First-principles data

SrZn2Sb2 (space group P-3m1); r2SCAN; length of lattice vector a: 4.507 angstrom; c lattice constant: 7.736 angstrom; ρ: 5.635 g/cm3; average nearest-neighbor distance: 2.832 angstrom; minimum distance from Sr to its nearest neighbors: 3.346 angstrom; longest center-to-vertex distance in the Sr coordination polyhedron: 3.346 angstrom [expt.: a = 4.5, c = 7.716 Å (diffraction)]
bcc Li, at 2 gigapascals; r2SCAN; volume per atom: 18.7 Å3/atom [expt.: Li (Im-3m) at ambient pressure: volume = 21.61 Å³/atom (293 K, diffraction)]
cubic LaPb$_3$ (space group Pm$\bar{3}$m), at 8 gigapascals; PET-OMAD-S (machine-learned potential); polycrystalline longitudinal elastic wave velocity v$_l$: 2.884 km/s; transverse sound velocity v$_t$ of the polycrystalline aggregate: 1.032 km/s; Debye characteristic temperature from elastic data: 117.9 K
AlN, ε_[1$\bar{1}$00] = +2.4%, uniaxial; r2SCAN; E$_{strain}$: 6.341 meV per atom; σ$_{uniaxial}$ (tensile > 0): 8.373 GPa
fluorite-type CoSi$_2$; PBEsol; B$_0$: 195 GPa [expt.: CoSi2 (Fm-3m): bulk modulus = 158 GPa (298 K, 660 Å film on Si(100), from fitted C11 and C12, Brillouin scattering)]
rock-salt AgBr, at 4 gigapascals; PET-OMAD-S (machine-learned potential); G$_{Hill}$: 9.87 GPa; aggregate Young's modulus Y (VRH): 28.36 GPa; elastic modulus C$_{11}$: 115.3 GPa; elastic modulus C$_{12}$: 53.49 GPa; elastic modulus C$_{44}$: 3.43 GPa; Hill-averaged Poisson ratio: 0.436 [expt.: AgBr (Fm-3m) at ambient pressure: shear modulus = 8.8 GPa, Young's modulus = 25.3 GPa, Poisson's ratio = 0.401 (isotropic-solid value); AgBr (NaCl structure, Fm-3m) at ambient pressure: C11 = 56 GPa; AgBr (NaCl type, Fm-3m) at ambient pressure: C12 = 32.7 GPa (single crystal, 300 K, adiabatic); AgBr (bromyrite, Fm-3m) at ambient pressure: C44 = 7.2 GPa (single crystal, 299 K)]
c-BP, ε_[001] = +1.6%, uniaxial; GFN1-xTB (tight binding); electron band mass: 0.53 m₀ [expt.: unstrained BP (zincblende, F-43m): electron mass = 0.67 m_e (300 K)]
cubic CoCuAl$_2$ (space group Fm$\bar{3}$m), with the lattice vectors of RhCuAl$_2$; PBEsol; average nearest-neighbor distance: 2.571 angstrom; average distance from the Co site to its 8 nearest neighbors: 2.571 angstrom